Simulation summary

When CuSCN (Pbca) is measured, a = 6.662, b = 10.994, c = 7.224 Å (diffraction, on the paper's own axes). According to HSEsol, orthorhombic α-CuSCN has an a of 6.592 Å, a cell parameter along the b axis of 10.923 Å and a unit-cell parameter c of 7.181 Å.